1. AgMo (010) surface in P2_1/m, 8.2-Å-thick slab: r2SCAN+SOC computed energy band gap 0.0 eV
2. Sb3In2GaSe6Te3, sheet: HSE06 computed energy band gap 0.9 eV
3. GaIn4Sb5 in Imm2: PBEsol computed energy band gap 0.0 eV; vs observed: Ga0.2In0.8Sb (alloy, F-43m): band gap = 0.23 eV (polycrystal, 300 K, electrical and optical)
4. AlCu3Sc4 in Im-3m: PBEsol computed energy band gap 0.0 eV
5. ordered Hf0.5Zr0.5C in P4/mmm: r2SCAN+SOC computed energy band gap 0.0 eV
6. Fe4Ni in Fmmm: WC computed energy band gap 0.0 eV
7. LaNbO8Si2 (100) surface in I-4m2, 6.9-Å-thick slab: HSE06@PBE computed energy band gap 4.5 eV
8. CoPd (11-20) surface in P-6m2, 7.9-Å-thick slab: PBE computed energy band gap 0.0 eV; vs observed: bulk Pd0.5Co0.5 (alloy): band gap = 0 eV (metallic, no gap)
9. FeRu3, (0001) film, about 8 Å thick, with Rh for the outermost Fe: PBE (remark: doubtful) computed energy band gap 0.0 eV
10. AuPdSn8 (010) surface in C222, 17.4-Å-thick slab: PBE computed energy band gap 0.0 eV
11. antimony selenide in Pnma, nanosheet, number of layers: 1: RPBE+D3 computed energy band gap 0.9 eV; vs observed: bulk Sb2Se3 (orthorhombic, Pnma): band gap = 1.2 eV (0 K, approximate)
12. orthorhombic CsPbBr3 in Pnma: PBE computed energy band gap 2.9 eV
13. CCaFKO3, (11-20) thin film, film thickness ~8 Å: PBEsol computed energy band gap 4.0 eV
14. gamma-NOTa (110) surface, 7.4-Å-thick slab: LDA computed energy band gap 2.3 eV; vs observed: bulk NOTa (C2/m): band gap = 2.03 eV (powder, optical)
15. alpha-MgNa2Pb: HSE06+D3(BJ) computed energy band gap 0.0 eV; vs observed: band gap = 0 eV (metallic, no gap)
16. sodium thioarsenate in I-43m: HSE06@PBE computed energy band gap 2.5 eV
17. ordered CdSe0.4Te0.6 (100) surface in I-4m2, 4.5-Å-thick slab: PBEsol computed energy band gap 1.7 eV; vs observed: bulk CdSe0.4Te0.6 (alloy): band gap = 1.32 eV (minimum of gap versus composition)
18. GeSb2SeTe3 in R3m, nanosheet, thickness of 2 layers: HSE03 (remark: doubtful: the step to a band edge, which was taken from another method's bands, may not hold here) computed energy band gap 0.0 eV
19. wurtzite InAs in P63mc, (11-20) surface, 12.9 Å film: PBEsol computed energy band gap 0.7 eV; vs observed: InAs (wurtzite, P63mc): band gap = 0.44 eV (nanostructure, 300 K, polarized photocurrent spectroscopy)
20. GaBP2 in P3m1, (11-20) surface, 8.8 Å film: HSE06@PBE computed energy band gap 1.3 eV
21. Ge4Si3C in Cm, (010) surface, 7.5 Å film: SCAN computed energy band gap 0.0 eV
22. ordered Sc0.5In0.5N (11-20) surface in P3m1, 8.9-Å-thick slab: B3LYP+D3(BJ)-ATM computed energy band gap 2.6 eV
23. SrSi2 in P4332, (001) surface, 9.7 Å film: HSE06 computed energy band gap 0.0 eV; vs observed: bulk SrSi2 (P4332): band gap = 0.04 eV (polycrystal, electrical transport)
24. hafnium silicate in F-43m: PBEsol computed energy band gap 4.8 eV; vs observed: HfSiO4 (amorphous): band gap = 6.0 eV